Calculated properties

Compound & Space group & Functional & Result & observed \\
\hline
AuCu3-type LaPd$_3$ & - & HSE06+D3 & volume 17 Å³ per atom & volume = 18.89 Å³/atom (diffraction) \\
B$_4$Tb & No. 127 & BEEF-vdW & elastic stiffness coefficient c$_{33}$ 433 GPa; elastic stiffness coefficient c$_{44}$ 114 GPa; elastic stiffness coefficient c$_{66}$ 133 GPa & - \\
zinc-blende ClCu & - & HSEsol & ω$_{max}$(Γ) with LO-TO splitting 210 1/cm; wavenumber of the LO mode at the zone centre 210 1/cm & zone-centre LO phonon = 212 cm⁻¹ (zinc blende, 190 K, Raman) \\
K3Ta2AsSe11 & Cc & r2SCAN & binding energy per atom relative to free atoms 3.74 eV/atom & - \\
AlBeHO$_5$Si & No. 14 & PBE0 & volume 9 Å³ per atom & volume = 8.67 Å³/atom (diffraction) \\
alpha-CoI$_2$ & - & BEEF-vdW & E$_f$ 0.0 eV/atom & formation enthalpy = -88.7 kJ/mol (298 K) \\
B$_6$Yb & No. 221 & PBEsol & volume 10 Å³ per atom & - \\
PbB4O7 & Pmn21 & HSE06 & calculated E$_g$ 5.6 eV & - \\
foordite (Nb$_2$O$_6$Sn) & - & HSE06 & calculated E$_g$ 2.6 eV & optical gap = 2.33 eV (roughly, with about 2.45 eV in most powders from a flux, at an unstated temperature, by diffuse reflectance) \\
BaSm2CuO5 & Pnma & r2SCAN+D3 & lattice constant a 12.328 Å; b lattice parameter 5.740 Å; c-axis length 7.259 Å & a = 12.405, b = 5.744, c = 7.283 Å (diffraction, on the paper's own axes) \\
C15 Al$_2$La & - & PET-MAD, Reuss's bound at 300 K, on a structure that the potential relaxed and DFT didn't & B$_0$ 49 GPa & bulk modulus = 69 GPa \\
Cl$_3$Ta & No. 12 & revPBE+D3 & lattice constant a 6.102 Å; b lattice parameter 9.790 Å; c-axis length 6.261 Å; β 106.77 deg & - \\